Within PET-MAD-S 1.6 (machine-learned potential), BiInF4 (C2/c) (remark: without LO-TO splitting) is found to have a highest optical phonon frequency at Γ of 478 cm⁻¹.

Li4HgN2 (R-3m) was studied in r2SCAN, where its effective mass of electrons equals 0.48 m0.

Ga2AlAs3 (P63mc) was studied in AM05, where its V/N equals 22.9 Å^3/atom.

Within LC-ωPBE, BaAu2SiTe4 (I222) is found to have a V/N of 33.1 Å^3/atom.

Ca2ZrMnO6 (Fm-3m) (on the lattice of Sr2ZrMnO6) was studied in MS-B86bl, where its net spin moment equals 0.30 μ_B/atom.

Within r2SCAN, HfTi4Mn (C2/m) (-2.4% biaxial strain in the (001) plane) is found to have a first-shell Hf bond distance (max.) of 3.130 angstrom and an ε⊥ (normal to the (001) plane) of 1.783 %.

Within SevenNet-0 (machine-learned potential), ZnHgO2 (C2/c) is found to have a largest normal-mode wavenumber at the simulation cell's Brillouin-zone center of 587.0 cm⁻¹.

Within MACE-MPA-0 (machine-learned potential), YSc2In2N5 (Cm) is found to have a lowest optical-branch frequency at the BZ center (negative for an imaginary mode) of 105.0 cm⁻¹.

MgSiO3 post-perovskite (Cmcm) was studied in PBEsol, where its unit cell dimension a equals 2.693 angstrom, its lattice constant b equals 9.107 angstrom, its lattice parameter c equals 6.666 angstrom, its ρ equals 4.078 g/cm³, its mean nearest-neighbour distance equals 1.849 angstrom and its mean Si–neighbor distance (6 nearest neighbors) equals 1.807 angstrom. In the lab, MgSiO3 (enstatite, Pbca) shows a density of 3.2 g/cm³ (298 K).

HfZr2S3Se3 (P3m1) was studied in r²SCAN+D3(BJ), where its ρ equals 5.338 g/cm³, its mean nearest-neighbour distance equals 2.597 angstrom, its unit cell dimension a equals 3.715 angstrom, its lattice parameter c equals 18.07 angstrom and its average Zr-site bond length (6 nearest neighbors) equals 2.624 angstrom.

HfAgGa2 (P4/mmm) was studied in PBEsol, where its ΔHf equals -0.35 eV atom⁻¹.

W7Ru (C2/m) was studied in SevenNet-0 (machine-learned potential), where its ΔHf equals -0.03 eV atom⁻¹.

Ba2SH2 (P-3m1) (at 3 GPa) was studied in AM05, where its theoretical minimum direct band gap equals 2.314 eV.

Sc3GaO (Pmmm) was studied in PBEsol, where its K0 equals 99 GPa.

Within HSE06, scheelite-type YVO4 (I41/a) is found to have a V/N of 11.7 Å^3/atom. When YVO4 (I41/amd) is measured, the volume is 13.28 Å³/atom (diffraction).

Within r2SCAN, Cs2TeO3 (P321) (remark: without LO-TO splitting) is found to have a highest optical phonon frequency at Γ of 764 cm⁻¹.